HSE run on germanium(II) fluoride (GeF2) (space group Pnma, No. 62) finished: calculated band gap = 5.33 eV
GGA-PBE run on TiWO5 (space group I4mm, No. 107), P = 8 GPa finished: calculated band gap = 0.86 eV
HSE06@PBE run on ordered Al0.75In0.25N (space group Cm, No. 8) finished: calculated band gap = 3.50 eV
HSE run on Sc2InBN4 (space group Cmmm, No. 65) (remark: doubtful: the step to a band edge, which was taken from another method's bands, may not hold here) finished: calculated band gap = 0.57 eV
GW (G₀W₀@PBE) run on disodium telluride (Na2Te) (space group Fm-3m, No. 225) finished: calculated band gap = 3.40 eV
HSEsol run on ordered Si0.5Ge0.5 (space group Cm, No. 8), P = 3 GPa finished: calculated band gap = 0.37 eV [observed: Si0.5Ge0.5 (alloy, amorphous): optical gap = 1.45 eV (film, hydrogenated a-Si,Ge:H, about 50 at.% Ge, glow discharge, Tauc plot)]
GGA-PBE run on Mo5B2Si (T2), ε_biax = +2.4% in the (001) plane finished: calculated band gap = 0.00 eV [observed: unstrained Mo5B2Si (Mo5B2Si type (T2 phase), I4/mcm): band gap = 0 eV (a metal, no gap)]
HSE06@PBE run on CaSn3O4, sheet finished: calculated band gap = 2.67 eV
GGA-PBEsol run on BaSrRu2O6 (space group Amm2), +1% uniaxial strain along [001] finished: calculated band gap = 0.00 eV
HSE06@PBE run on lead metastannate (PbSnO3) (space group Amm2, No. 38) finished: calculated band gap = 2.08 eV [observed: PbSnO3 (Fd-3m): band gap = 2.8 eV (powder, UV-vis diffuse reflectance)]
MS2 run on Nb4As2O (space group P-6m2) finished: calculated band gap = 0.00 eV
r²SCAN+D3(BJ) run on Ga6PAs5 (space group P3m1, No. 156) finished: calculated band gap = 1.07 eV
PBEsol+D3(BJ) run on hexagonal gallium monophosphide finished: calculated band gap = 1.37 eV [observed: GaP (P63mc): band gap = 2.19 eV (nanostructure, film, 10 K, photoluminescence excitation)]
HSE run on barium manganese trioxide (BaMnO3) (space group R3m, No. 160), ε_biax = +4.5% in the (0001) plane finished: calculated band gap = 3.05 eV
HSEsol run on Sc3In2Al3N8 (space group C2/m, No. 12), C2/m configuration, 67% heteroatomic pairs finished: calculated band gap = 2.40 eV
HSE run on TiSSe, two-dimensional (2D) nanosheet, in the MoSSe lattice finished: calculated band gap = 0.78 eV
GGA-PBE run on hexagonal iron monogermanide, AFM stacking of FM (0001) layers finished: calculated band gap = 0.00 eV [observed: FeGe (hexagonal kagome (CoSn type), P6/mmm): band gap = 0 eV (metallic, no gap)]
HSE06@PBE run on zirconium disulphide (ZrS2), two-dimensional (2D) nanosheet, in-plane ε_xx = ε_yy = +2% finished: calculated band gap = 2.45 eV
r²SCAN run on BaTi2Sb2S (space group P4/mmm, No. 123) finished: calculated band gap = 0.00 eV
PBE0@PBE run on ordered In0.75Ga0.25Se (space group P3m1, No. 156), uniaxially strained by -1% along [1-100] finished: calculated band gap = 1.70 eV
GGA-PBEsol run on zinc manganese oxide (ZnMn2O4) (space group I41/amd, No. 141), uniaxially strained by -2.4% along [001] (remark: not the ground state) finished: calculated band gap = 0.00 eV [observed: ZnMn2O4 (spinel, I41/amd): band gap = 1.7 eV (p-type)]
PW91 run on SnGeSSe (space group Pmc21), +2% biaxial strain in the (001) plane finished: calculated band gap = 0.66 eV
HSE06@PBE run on LiAgTa2O6 (space group R3), -1.5% biaxial strain in the (0001) plane finished: calculated band gap = 4.11 eV
GW (G₀W₀@PBE) run on GeSi2 (space group Imm2, No. 44), P = 2 GPa finished: calculated band gap = 0.96 eV
HSE06@PBE run on ordered Mg0.75Hg0.25S (space group P3m1, No. 156), in the Cd3HgS4 lattice finished: calculated band gap = 2.02 eV
vdW-DF run on ordered MoS0.25Se1.75 (space group Cm, No. 8), P = 4 GPa finished: calculated band gap = 0.77 eV
HSE06@PBE run on SnMgO2 (space group Cm, No. 8) finished: calculated band gap = 3.30 eV
HSE run on Bi2Te3 (space group R-3m) finished: calculated band gap = 0.57 eV [observed: band gap = 0.13 eV (tetradymite-type, 300 K)]
HSE06@PBE run on MgCdSn2O4 (space group Pm), at 8 GPa finished: calculated band gap = 0.89 eV
MS2 run on T2-Ta5B2Si (space group I4/mcm, No. 140) finished: calculated band gap = 0.00 eV
PBE+D3(BJ) run on 8H-carborundum, ε_biax = +1.5% in the (0001) plane finished: calculated band gap = 1.96 eV [observed: unstrained SiC (8H, P63mc): band gap = 2.86 eV (indirect, exciton gap)]
HSE03 run on InGa2N3 (space group P63mc, No. 186) finished: calculated band gap = 1.52 eV